TaNbCu3Al3 [P4mm] by PET-OMAD-S (machine-learned potential) -> atomic volume 14.5 Å³/atom
Sc2AlN3 [Immm] by PET-MAD-S 1.6+D3(BJ) (machine-learned potential) -> atomic volume 10.2 Å³/atom
Ga2PSb [R3m] by LDA -> atomic volume 23.6 Å³/atom
orthorhombic AgAlO2 by PET-OMat-S (machine-learned potential) -> atomic volume 13.2 Å³/atom [expt.: volume = 12.73 Å³/atom (diffraction)]
La6AsP3Se2 [C2], biaxially strained by +0.8% in the (100) plane by r²SCAN -> atomic volume 28.6 Å³/atom
LiZnPSe4 [I-4] by rSCAN -> atomic volume 24.8 Å³/atom
CrMn2Pd [Fm-3m] by OFR2 (remark: doubtful) -> atomic volume 13.8 Å³/atom
GeSi5 [I-4m2] by PET-OMAD-S (machine-learned potential) -> atomic volume 20.4 Å³/atom
RhNi2Co3 [P4/mmm] by r2SCAN+rVV10 -> atomic volume 11.3 Å³/atom
Pt2CdZn [P4/mmm] by r2SCAN+D3(BJ)-ATM+SOC -> atomic volume 15.4 Å³/atom [expt.: volume = 15.22 Å³/atom (diffraction)]
TaO [P4/nmm], [001] axis strained uniaxially by -1.2% by AM05 -> atomic volume 11.2 Å³/atom [expt.: unstrained TaO (Fm-3m): volume = 10.81 Å³/atom (diffraction)]
CsSiS3 [P-1] by PBEsol -> atomic volume 27.4 Å³/atom
TiTa2Ru [Immm] by r2SCAN+rVV10 -> atomic volume 16.2 Å³/atom
V2In2N [R-3m] by HSE06 -> atomic volume 15.6 Å³/atom
Cu2Te [P63/mmc] by LDA -> atomic volume 18.1 Å³/atom
Mg4CdZnO6 [C2/m] by HSE06 -> atomic volume 10.0 Å³/atom
Y2Se3 [C2/m], -1.5% biaxial strain in the (001) plane by PBEsol -> atomic volume 27.2 Å³/atom
Rb4LiI5 [R-3m] by r²SCAN -> atomic volume 45.5 Å³/atom
Zn2Hg2Se3Te [P3m1] by PBEsol -> atomic volume 26.9 Å³/atom
CaZnCuGe2 [I-4m2] by PBEsol -> atomic volume 17.6 Å³/atom
KGeF3 [P21/m] by SevenNet-l3i5+D3(BJ) (machine-learned potential) -> atomic volume 18.2 Å³/atom
Ca2CuO3 [Immm] by PBEsol -> atomic volume 12.2 Å³/atom [expt.: volume = 12.56 Å³/atom (diffraction)]
MgAg2SbS4 [I-42m] by HSE06 -> atomic volume 24.7 Å³/atom
BaCdIn3 [I-4m2], [100] axis strained uniaxially by -1% by HSE06 -> atomic volume 29.4 Å³/atom
BiTeF [P6_3mc] by HSE06 -> atomic volume 28.8 Å³/atom
GaAl2Sb3 [I-4m2], under an applied pressure of 0.5 GPa by MS0 -> atomic volume 29.2 Å³/atom
AlB2N3 [P-4m2] by r2SCAN+D3(BJ) -> atomic volume 7.2 Å³/atom
MgAg2TiS4 [I-4] by r2SCAN+D3(BJ)-ATM -> atomic volume 22.4 Å³/atom
MgTiN2 [R-3m] by r²SCAN -> atomic volume 9.8 Å³/atom
InGa3As4 [P-43m] by PBEsol0 -> atomic volume 23.4 Å³/atom
AuNiSb [F-43m] by LDA -> atomic volume 17.5 Å³/atom
Ba2Mg2P2O [I4/mmm] by MACE-MPA-0 (machine-learned potential) -> atomic volume 22.2 Å³/atom